DFT results

At the PBEsol level, a free-standing 2D crystal of GeS2 (both in-plane lattice constants changed by -0.8%) shows an electron affinity of 4.03 eV. At the PBEsol level, YInN2 [Cm] (+3.6% biaxial strain in the (010) plane) shows a volume per atom of 14.1 Å3/atom. At the PBE+D3(BJ) level, CdSnO2 [P4/nmm] (in the unit cell of ZnSnO2) shows a calculated E_gap of 0.59 eV. In the lab, GaAlO3 (alloy, R-3c) shows a band gap of 6.45 eV (film, XPS energy-loss onset). According to PBE+D3, GaAlO3 [R-3] (-2% uniaxial deformation along [11-20]) has a calculated E_gap of 3.87 eV.